Simulation summary

Q: What does PET-MAD-S 1.6 (machine-learned potential) give for Ga2PdLi in #225 (biaxial ε∥ = +0.8%, (001) plane) (remark: without LO-TO splitting)?
A: The highest phonon wavenumber at q = 0 (without LO–TO splitting) is 358 cm-1.

Task: estimate the r2SCAN result for Hf3GeO8 in P4/mmm.
Answer: average volume per atom 10 Å³/atom

Task: estimate the PBEsol result for MgPbSeTe in #160 (in the PbCdSeTe lattice) (remark: without LO-TO splitting).
Answer: highest phonon wavenumber at q = 0 (without LO–TO splitting) 192 cm-1

Q: What does PBE give for PbSi2Ge3 in #21?
A: The DOS within ~0.4 eV of EF is 0.084 states/eV per atom.

Task: estimate the r²SCAN+rVV10 result for Sn2S3Te in P3m1.
Answer: DOS within ~0.2 eV of EF 0.211 states/eV per atom

Task: estimate the PBEsol result for LuLaO3 in #11 (biaxial ε∥ = +2%, (001) plane).
Answer: maximum distance from O to its first-shell neighbors 2.450 angstrom and (001) out-of-plane strain -2.402 %

Task: estimate the LDA result for NbNBr in #31.
Answer: average volume per atom 20 Å³/atom

Task: estimate the PET-OMAD-S (machine-learned potential) result for PtInGa in F-43m.
Answer: vL (polycrystal) 3.536 km/s, polycrystalline transverse sound velocity 1.417 km/s and θD^el 177.2 K

Q: What does PBEsol0 give for CdI2-type SnSe2?
A: The computed lowest direct bandgap is 1.961 eV.
Experiment gives it a smallest direct gap of 1.97 eV (CdI2 type, single crystal, 77 K, allowed direct transitions, optical absorption edge).

Task: estimate the PW91 result for SrRuO3 in I4/mcm (-1.6% biaxial strain in the (001) plane).
Answer: DOS within ~0.2 eV of EF 0.466 states/eV per atom, spin polarization near EF -24.22 % and largest on-site spin moment 1.181 Bohr magnetons
Experiment gives unstrained SrRuO3 (Pnma) an ordered moment of 1.4 μB (for Ru, neutron powder diffraction).

Q: What does MACE-MPA-0 (machine-learned potential) give for γ′-Ni4N (biaxially strained by +1% in the (110) plane, cell otherwise fixed)?
A: The strain-induced change in total energy is 2.759 meV per atom and the average in-plane stress (tensile positive) is 4.292 GPa.

Task: estimate the SevenNet-l3i5+D3(BJ) (machine-learned potential) result for Ga3InSe3S in #156.
Answer: compression modulus 31 GPa

Task: estimate the r2SCAN result for NiPtFeMn in #47 (under uniaxial strain of +0.8% in the [100] direction).
Answer: DOS within ~0.2 eV of EF 0.514 states/eV per atom, mean Fermi velocity ⟨vF⟩ 4.800 10⁵ m/s, spin polarization near EF -38.44 % and largest on-site spin moment 3.831 Bohr magnetons

Task: estimate the PBE result for GeSiN2O in Cm (+3% uniaxial strain along [010], other dimensions held).
Answer: mean distance to the closest neighbouring atom 1.734 angstrom, shortest Si nearest-neighbour distance 1.666 angstrom and maximum distance from Si to its first-shell neighbors 1.766 angstrom

Task: estimate the r2SCAN result for cubic K2SiF6 in Fm-3m.
Answer: lowest optical-branch frequency at the BZ center (negative for an imaginary mode) 68.93 cm-1, mean electronic dielectric constant ε∞ 1.863, long-wavelength refractive index n∞ averaged over polarisation directions 1.365 and double refraction (ne − no) 0.000
Experimentally, it has a refractive index of 1.3391 (I1_1 type, at 589 nm).

Task: estimate the PBE result for MgZn5O6 in Cm (-1.2% uniaxial strain along [100]).
Answer: average volume per atom 12 Å³/atom